* Ta4V2FeRu (P4/mmm), 1 + 1 superlattice: PET-OMat-S (machine-learned potential) volume per atom 15.4 Å^3/atom
* CsAuSeS (No. 10), superlattice with 4/4 periodicity: r2SCAN volume per atom 31.2 Å^3/atom
* FeCoPt6 (R-3m), 2 + 2 superlattice: rVV10 volume per atom 15.2 Å^3/atom
* orthorhombic germanium(II) sulfide: r2SCAN+rVV10 volume per atom 21.0 Å^3/atom; vs experimental value: volume = 20.54 Å³/atom (diffraction)
* ordered Zr0.5Ti0.5O2 (No. 119), superlattice with 1/1 periodicity: SCAN+rVV10 volume per atom 12.8 Å^3/atom
* ordered Cd0.75Mg0.25Se (No. 160): PET-MAD-S 1.6 (machine-learned potential) volume per atom 28.2 Å^3/atom
* VWB4 (No. 47), superlattice with 1/1 periodicity: PET-MAD-S 1.6 (machine-learned potential) volume per atom 8.2 Å^3/atom
* InBiTeSe (No. 166), superlattice with 2/2 periodicity: r2SCAN volume per atom 31.1 Å^3/atom
* ZrTa2MoS8 (No. 8): r2SCAN+D3(BJ) volume per atom 19.8 Å^3/atom
* Sr2La2CoRh (Amm2), 1 + 1 superlattice: r2SCAN volume per atom 32.1 Å^3/atom
* Rb2CuP (Cmcm): HSE06 volume per atom 29.8 Å^3/atom
* AgAu2InBi2 (No. 115): PET-OMat-S (machine-learned potential) volume per atom 26.0 Å^3/atom
* NiAs-type titanium(II) selenide: r2SCAN volume per atom 17.2 Å^3/atom; vs experimental value: volume = 17.06 Å³/atom (diffraction)
* VPdIr2Pt2 (Cm), 2 + 2 superlattice: r2SCAN volume per atom 14.4 Å^3/atom
* BaPb2 (No. 164): LDA volume per atom 35.2 Å^3/atom
* HfZr2Pt3 (No. 71): r2SCAN volume per atom 18.9 Å^3/atom
* A15 Ti3Au: BEEF-vdW volume per atom 16.7 Å^3/atom; vs experimental value: volume = 16.54 Å³/atom (diffraction)
* wurtzite gallium monophosphide: MACE-MPA-0 (machine-learned potential) volume per atom 21.0 Å^3/atom; vs experimental value: GaP (F-43m): volume = 20.24 Å³/atom (diffraction)
* AlInSe2 (P4/mmm), 1 + 1 superlattice: HSE06 volume per atom 22.7 Å^3/atom
* TaIr2Co (No. 40): PBEsol volume per atom 13.8 Å^3/atom
* Hf2HgN (No. 194): PET-OMAD-S (machine-learned potential) volume per atom 16.1 Å^3/atom
* chalcopyrite MgSiAs2 (I-42d): SCAN+rVV10 volume per atom 23.2 Å^3/atom
* LiMgIr4Sn4 (Pmm2), 1 + 1 superlattice: r2SCAN volume per atom 18.5 Å^3/atom
* CaCl2 (calcium dichloride) (No. 136): LDA volume per atom 26.3 Å^3/atom; vs experimental value: CaCl2 (Pnnm): volume = 28.09 Å³/atom (diffraction)